potassium peroxide (space group Cmce, #64) (non-spin-polarized) was studied in r2SCAN, where its crystal density equals 2.44 g/cm3 and its atomisation energy per atom equals 3.03 eV per atom. Experiment gives K2O2 (Cmce) a density of 2.4 g/cm³. LuCoB4 (space group Cmmm) was studied in r2SCAN, where its heat of formation equals -0.6 eV per atom. Sc2MnFeNi8 (space group P-4m2) was studied in r2SCAN, where its largest local moment equals 4.02 μB, its saturation magnetization equals 0.79 T, its magnitude of the spin polarisation P at the Fermi energy equals 75 % and its FM stabilisation energy against the most favourable competing order equals 86 meV per magnetic atom. PdSi2Se5 (space group Cm, #8) was studied in optB86b-vdW, where its atomic volume equals 25 Å3/atom. Within r2SCAN+U, Na2NiPdF6 (space group P21/c) is found to have an atomic volume of 12 Å3/atom. Li2AuF5 (space group I4/m, #87) was studied in r2SCAN, where its atomic volume equals 14 Å3/atom. Within HSE06, CsSc(SO4)2 (space group P-3m1, #164) is found to have a theoretical electronic band gap of 6.2 eV. V3GaH2 (space group Ama2, #40) was studied in r2SCAN, where its elastic shear modulus equals 99 GPa and its Young's modulus equals 250 GPa. Hf3InN (space group Pm-3m, #221) was studied in r2SCAN+rVV10, where its atomic volume equals 17 Å3/atom. Ti3Ni4Sb4 (space group I-42m) was studied in r2SCAN, where its crystal density equals 7.16 g/cm3, its formation energy with respect to competing phases equals -130 meV per atom and its atomisation energy per atom equals 4.52 eV per atom. Within r2SCAN, V2Re3Mn (space group P-3m1) is found to have a total magnetic moment per atom of 0.0 μB/atom. Within r2SCAN, Ta4GaC3 (space group P63/mmc) is found to have a crystal density of 13.58 g/cm3, a formation energy with respect to competing phases of -8 meV per atom, an atomisation energy per atom of 7.85 eV per atom and a density of states at the Fermi energy of 0.30 per eV per atom. Within r2SCAN, PmPd2Bi (space group Fm-3m, #225) is found to have an atomic volume of 21 Å3/atom. Ba2MnO2(CO3) (space group Pmc21, #26) was studied in r2SCAN, where its theoretical electronic band gap equals 1.4 eV. MnVO(PO4) (space group C2/c, #15) was studied in r2SCAN+U, where its heat of formation equals -2.5 eV per atom. Pt3Ga (space group P63/m, #176) was studied in r2SCAN, where its heat of formation equals -0.4 eV per atom. Experiment gives Pt3Ga (Pm-3m) a formation enthalpy of -165 kJ/mol (powder, direct synthesis calorimetry at 1373 K). Within r2SCAN, LiMgZrN2 (space group P3m1, #156) is found to have a heat of formation of -1.1 eV per atom. Cs4InSbCl12 (space group P4/mmm, #123) was studied in r2SCAN+rVV10, where its heat of formation equals -1.8 eV per atom. La3Au3Bi4 (space group I-43d, #220) was studied in r2SCAN, where its heat of formation equals -0.9 eV per atom. manganese(III) fluoride (space group C2/c, #15) was studied in HSE06, where its theoretical electronic band gap equals 2.3 eV. Na5LiSi2O7 (space group P1, #1) was studied in HSE06, where its theoretical min. direct gap equals 5.34 eV. Within r2SCAN+D4, Hg2AuTe2F (space group P-1, #2) is found to have a total magnetic moment per atom of 0.0 μB/atom. Ti2V3Cu (space group R-3m, #166) was studied in PBEsol, where its heat of formation equals 0.0 eV per atom. Within HSE06, AgPdF3 (space group R-3c, #167) is found to have a theoretical min. direct gap of 3.47 eV.